DFT results

Task: estimate the DFT-LDA result for AgAu$_{2}$ (Immm) (under biaxial strain of -1.5% in the (001) plane).
Answer: DOS near E$_{F}$ (about ±0.2 eV) 0.253 states/eV per atom, average electron speed at the Fermi level 12.68 10⁵ m/s, elastic strain energy 5.085 meV per atom and mean in-plane normal stress in the tension-positive convention -3.275 GPa

Q: What does MS2 give for V$_{5}$B$_{2}$Si (I4/mcm) (remark: doubtful: it includes the strain energy of another functional's geometry)?
A: The formation energy is -0.68 eV per atom.

Task: estimate the DFT (PBEsol) result for Li$_{2}$SbNbO$_{6}$ (R-3).
Answer: formation energy -2.22 eV per atom

Q: What does AM05 give for InVC$_{2}$ (R3m)?
A: The hole conductivity effective mass (directional harmonic mean) is 0.810 mₑ.

Task: estimate the DFT (PBE) result for InPb$_{4}$Te$_{5}$ (I4/mmm) (-3% uniaxial deformation along [100]) (remark: doubtful: the k-mesh, or the interpolation on it, may be too coarse).
Answer: DOS near E$_{F}$ (about ±0.2 eV) 0.165 states/eV per atom

Q: What does DFT-LDA give for PtPd$_{3}$SiGe$_{3}$ (Pm) (using the PtNi$_{3}$SiGe$_{3}$ cell parameters)?
A: The DOS near E$_{F}$ (about ±0.2 eV) is 0.204 states/eV per atom.

In experiments on GaN5O14 (C2) at ambient pressure, the volume is 12.78 Å³/atom (173 K, diffraction).
Task: estimate the r2SCAN+D3(BJ) result for GaN$_{5}$O$_{14}$ (I-4) (3 GPa).
Answer: mean atomic volume 10.6 Å^3/atom

Task: estimate the MACE-MPA-0 (machine-learned potential) result for Li$_{3}$Ag$_{3}$NAs (P3m1).
Answer: formation energy 0.03 eV per atom